- Mg2Cd2Se3S (Cm): PBEsol mean electronic relative permittivity 5.709, long-wavelength refractive index (mean over directions) 2.389
- YSc2InN4 (C2/m): PBEsol (remark: doubtful) mean electronic relative permittivity 9.768
- magnesium cadmium zinc oxide Mg6CdZnO8 (#10): PBEsol mean electronic relative permittivity 3.733, long-wavelength refractive index (mean over directions) 1.932
- zinc hafnium oxide ZnHfO3 (#161): PBE mean electronic relative permittivity 4.723, long-wavelength refractive index (mean over directions) 2.173, birefringence (extraordinary less ordinary index) -0.028
- cubic perovskite caesium magnesium fluoride: PBEsol mean electronic relative permittivity 2.511, long-wavelength refractive index (mean over directions) 1.585, birefringence (extraordinary less ordinary index) 0.000
- barium titanium tin oxide Ba2TiSnO6 (#225): PBE mean electronic relative permittivity 5.354, long-wavelength refractive index (mean over directions) 2.314, birefringence (extraordinary less ordinary index) 0.000
- Ac4O4BrCl3 (#107): PBEsol mean electronic relative permittivity 4.264, long-wavelength refractive index (mean over directions) 2.065, birefringence (extraordinary less ordinary index) -0.030
- Ag2BrCl (P-4m2): PBE (remark: doubtful) mean electronic relative permittivity 4.219, long-wavelength refractive index (mean over directions) 2.054
- Bi2TaSbO8 (#71): PBE (remark: doubtful) mean electronic relative permittivity 7.241, long-wavelength refractive index (mean over directions) 2.691
- lanthanum yttrium gallium oxide LaYGa2O6 (#155): PBE mean electronic relative permittivity 4.828, long-wavelength refractive index (mean over directions) 2.197, birefringence (extraordinary less ordinary index) -0.078
- Rb2Sn2O3 (R-3m): PBEsol (remark: doubtful) mean electronic relative permittivity 5.246, long-wavelength refractive index (mean over directions) 2.291
- osmium ruthenium phosphide OsRu3P8 (#12): PBEsol (remark: doubtful) mean electronic relative permittivity 19.00, long-wavelength refractive index (mean over directions) 4.359
- TiO2 (titanium(IV) oxide) (#137): PBEsol mean electronic relative permittivity 8.084, long-wavelength refractive index (mean over directions) 2.843, birefringence (extraordinary less ordinary index) -0.447 [lab value: TiO2 (phase not stated): refractive index 2.7; TiO2 (rutile, P42/mnm): electronic permittivity 7.3 (square of refractive index), size of the birefringence 0.287 (visible)]
- calcium magnesium chloride Ca3MgCl8 (#12): PBE+D3(BJ) mean electronic relative permittivity 2.815, long-wavelength refractive index (mean over directions) 1.678
- SnS2 (stannic sulfide) (#137): PBE+D3(BJ) (remark: doubtful) mean electronic relative permittivity 6.941, long-wavelength refractive index (mean over directions) 2.635 [lab value: SnS2 (CdI2 type, P-3m1): refractive index 2.72 (single crystal, at 2100 nm, in the basal plane, 300 K, reflectivity); SnS2 (P-3m1): electronic permittivity 7.6 (in the basal plane)]
- rubidium palladium mercury iodide Rb2PdHgI6 (#139): PBE (remark: doubtful) mean electronic relative permittivity 7.068, long-wavelength refractive index (mean over directions) 2.659